DFT results

Crystal, Space group, Case, Method, Average volume per atom [Å3/atom], experimental value
orthorhombic Lu8O11, #19, spin-restricted, r2SCAN, 14.7, -
LiCrS2, P63mc, -, r2SCAN, 15.8, LiCrS2 (P-3m1): volume 15.57 Å³/atom (diffraction)
orthorhombic Al3SbO6, #36, -, r²SCAN+rVV10, 11.6, -
hexagonal OsIrB2, #187, -, r2SCAN, 10.5, -
triclinic Zn2Nb2Te5, #1, -, r²SCAN+rVV10, 26.7, -
triclinic Sc2Sn2O5, #2, -, r²SCAN+rVV10, 15.3, -
monoclinic Fe3O2F5, #14, -, r²SCAN+U, 11.6, -
Ti5Cu8Ga3, Pm-3m, -, PBEsol, 13.4, -